PBEsol predicts that rhombohedral CuAgBr2 (R3m) has a unit cell dimension a of 4.067 angstrom, a c-axis length of 21.05 angstrom, a theoretical density of 5.472 g cm⁻³, an average nearest-neighbor distance of 2.477 angstrom, a distance from copper to the closest atom in its first coordination shell of 2.420 angstrom and a longest Cu bond length in the first coordination shell of 2.459 angstrom.
PBE predicts that orthorhombic Ti2TaNbSi2Ge2 (Pmm2) has a unit cell dimension a of 3.619 angstrom, a unit cell dimension b of 4.652 angstrom, a c-axis length of 7.577 angstrom, a theoretical density of 7.433 g cm⁻³, an average nearest-neighbor distance of 2.581 angstrom and a distance from titanium to the closest atom in its first coordination shell of 2.542 angstrom.
PBE gives CoNi2Cu (R3m) (+2.4% uniaxial strain along [11-20]) a unit cell dimension a of 2.494 angstrom, a c-axis length of 24.63 angstrom, a theoretical density of 8.863 g cm⁻³, an average nearest-neighbor distance of 2.475 angstrom, a distance from nickel to the closest atom in its first coordination shell of 2.456 angstrom and a longest Ni bond length in the first coordination shell of 2.557 angstrom.
PBE predicts that monoclinic CaGa4O7 (C2/c) (under biaxial strain of +1% in the (001) plane) has a unit cell dimension a of 13.41 angstrom, a unit cell dimension b of 9.315 angstrom, a c-axis length of 5.649 angstrom, a theoretical density of 4.200 g cm⁻³, an average nearest-neighbor distance of 1.896 angstrom and a distance from calcium to the closest atom in its first coordination shell of 2.341 angstrom.
rev-vdW-DF2 gives rhombohedral Sb2Se2Te (R-3m) a unit cell dimension a of 4.150 angstrom, a c-axis length of 29.00 angstrom, a theoretical density of 6.094 g cm⁻³ and an average nearest-neighbor distance of 2.903 angstrom. Measurements on it find a = 4.115 Å (tetradymite type).
PBE+D3(BJ) gives trigonal H2Sb2HfO6 (P-3m1) (P = 3 GPa) a unit cell dimension a of 5.933 angstrom, a c-axis length of 4.784 angstrom, a theoretical density of 5.921 g cm⁻³, an average nearest-neighbor distance of 1.825 angstrom, a distance from hafnium to the closest atom in its first coordination shell of 2.046 angstrom and a longest Hf bond length in the first coordination shell of 2.046 angstrom.
PBE+U gives orthorhombic Cs2Fe2As2O7 (Imm2) a unit cell dimension a of 5.741 angstrom, a unit cell dimension b of 10.10 angstrom and a c-axis length of 9.569 angstrom.
r2SCAN predicts that stannite Cu2CdSnSe4 (+1% uniaxial strain parallel to [110]) has a unit cell dimension a of 5.886 angstrom, a c-axis length of 11.39 angstrom, a theoretical density of 5.672 g cm⁻³, an average nearest-neighbor distance of 2.475 angstrom, a distance from tin to the closest atom in its first coordination shell of 2.583 angstrom and a longest Sn bond length in the first coordination shell of 2.587 angstrom. Experiment gives unstrained Cu2CdSnSe4 (I-42m) a = 5.834, c = 11.404 Å (experimental column). Experiment gives unstrained Cu2CdSnSe4 (tetragonal, I-42m) a density of 5.78 g/cm³ (calculated from X-ray cell).
r2SCAN gives α-Ta5Si3 (I4/mcm) (-0.8% biaxial strain in the (001) plane) a unit cell dimension a of 6.477 angstrom, a c-axis length of 11.94 angstrom, a theoretical density of 13.11 g cm⁻³, an average nearest-neighbor distance of 2.548 angstrom, a distance from silicon to the closest atom in its first coordination shell of 2.375 angstrom and a longest Si bond length in the first coordination shell of 2.986 angstrom. As measured, unstrained Ta5Si3 (α, Cr5B3 type, I4/mcm) has a = 6.516, c = 11.873 Å. As measured, unstrained Ta5Si3 (β, Si3W5 type, I4/mcm) has a density of 13.3 g/cm³.
PBE+D3(BJ) gives trigonal In3GaSe2S2 (P3m1) (under biaxial strain of +4.5% in the (0001) plane) a unit cell dimension a of 4.058 angstrom, a c-axis length of 15.58 angstrom, a theoretical density of 4.755 g cm⁻³, an average nearest-neighbor distance of 2.597 angstrom, a distance from sulfur to the closest atom in its first coordination shell of 2.492 angstrom and a longest S bond length in the first coordination shell of 2.574 angstrom.
r2SCAN predicts that tetragonal MgLaYO4 (I4mm) (P = 2 GPa) has a unit cell dimension a of 3.811 angstrom, a c-axis length of 12.13 angstrom, a theoretical density of 5.959 g cm⁻³, an average nearest-neighbor distance of 2.067 angstrom, a distance from magnesium to the closest atom in its first coordination shell of 1.905 angstrom and a longest Mg bond length in the first coordination shell of 2.293 angstrom.
PBE predicts that rhombohedral MgScAlO4 (R3m) (under biaxial strain of +0.5% in the (0001) plane) has a unit cell dimension a of 3.285 angstrom, a c-axis length of 24.96 angstrom, a theoretical density of 3.421 g cm⁻³, an average nearest-neighbor distance of 1.946 angstrom, a distance from aluminum to the closest atom in its first coordination shell of 1.861 angstrom and a longest Al bond length in the first coordination shell of 1.897 angstrom.
PBEsol predicts that Li3V3NbO8 (C2/m) (-3% biaxial strain in the (001) plane) has a unit cell dimension a of 9.630 angstrom, a unit cell dimension b of 5.567 angstrom, a c-axis length of 5.993 angstrom, a theoretical density of 4.819 g cm⁻³, an average nearest-neighbor distance of 2.015 angstrom and a distance from oxygen to the closest atom in its first coordination shell of 1.992 angstrom.
PBEsol gives monoclinic Ir4Ni4Ge3Si5 (Pm) a unit cell dimension a of 5.938 angstrom, a unit cell dimension b of 3.443 angstrom, a c-axis length of 10.62 angstrom, a theoretical density of 10.42 g cm⁻³, an average nearest-neighbor distance of 2.354 angstrom and an angle β between the conventional lattice vectors a and c of 90.05 deg.
PBE predicts that orthorhombic Lu4FeGe8 (Pmm2) has a unit cell dimension a of 3.977 angstrom, a unit cell dimension b of 4.090 angstrom and a c-axis length of 15.54 angstrom.
PBE gives trigonal InGa2Sb3 (P3m1) a unit cell dimension a of 4.494 angstrom, a c-axis length of 11.04 angstrom, a theoretical density of 5.330 g cm⁻³ and an average nearest-neighbor distance of 2.719 angstrom.
rev-vdW-DF2 gives orthorhombic MnTiO2Br2 (Pmm2) (+1% uniaxial strain parallel to [100]) a unit cell dimension a of 3.477 angstrom, a unit cell dimension b of 3.777 angstrom, a c-axis length of 8.560 angstrom, a theoretical density of 4.352 g cm⁻³, an average nearest-neighbor distance of 2.177 angstrom and a distance from bromine to the closest atom in its first coordination shell of 2.509 angstrom.
PBE+D3(BJ) predicts that monoclinic Mo2SSe2Te (Cm) (P = 4 GPa) has a unit cell dimension a of 25.43 angstrom, a unit cell dimension b of 3.253 angstrom, a c-axis length of 5.629 angstrom, a theoretical density of 7.452 g cm⁻³, an average nearest-neighbor distance of 2.504 angstrom and a distance from molybdenum to the closest atom in its first coordination shell of 2.405 angstrom.
PBEsol gives trigonal MgCd2ZnS4 (P3m1) a unit cell dimension a of 3.999 angstrom, a c-axis length of 13.16 angstrom, a theoretical density of 4.032 g cm⁻³, an average nearest-neighbor distance of 2.420 angstrom, a distance from magnesium to the closest atom in its first coordination shell of 2.439 angstrom and a longest Mg bond length in the first coordination shell of 2.442 angstrom.
PBEsol gives monoclinic HfSnSi2O8 (Pm) (under biaxial strain of +1% in the (001) plane) a unit cell dimension a of 4.492 angstrom, a unit cell dimension b of 2.995 angstrom, a c-axis length of 9.016 angstrom, a theoretical density of 6.590 g cm⁻³, an average nearest-neighbor distance of 1.864 angstrom and a distance from silicon to the closest atom in its first coordination shell of 1.755 angstrom.
r2SCAN predicts that hexagonal ScTe (P6_3/mmc) (+3% uniaxial strain parallel to [0001]) has a unit cell dimension a of 4.089 angstrom, a c-axis length of 14.18 angstrom, a theoretical density of 5.582 g cm⁻³, an average nearest-neighbor distance of 2.934 angstrom, a distance from tellurium to the closest atom in its first coordination shell of 2.916 angstrom and a longest Te bond length in the first coordination shell of 2.989 angstrom. In experiments on unstrained ScTe (P63/mmc), a = 4.097, c = 13.602 Å (293 K, diffraction). In experiments on unstrained ScTe (hexagonal, P63/mmc), the density is 5.65 g/cm³ (298 K).
r2SCAN gives tetragonal GeBi2S2Te2 (I-4m2) a unit cell dimension a of 5.900 angstrom, a c-axis length of 12.02 angstrom, a theoretical density of 6.429 g cm⁻³, an average nearest-neighbor distance of 2.887 angstrom, a distance from sulfur to the closest atom in its first coordination shell of 2.836 angstrom and a longest S bond length in the first coordination shell of 2.955 angstrom.
PBEsol gives a sheet of Cr2IBr5 a unit cell dimension a of 6.324 angstrom, a unit cell dimension b of 11.16 angstrom, an average nearest-neighbor distance of 2.503 angstrom, a separation of the outermost nuclei along the surface normal of 3.034 angstrom, a distance from chromium to the closest atom in its first coordination shell of 2.477 angstrom and a longest Cr bond length in the first coordination shell of 2.668 angstrom.
PBE predicts that tetragonal La2Co2Cd (P4/mbm) has a unit cell dimension a of 7.460 angstrom and a c-axis length of 4.055 angstrom.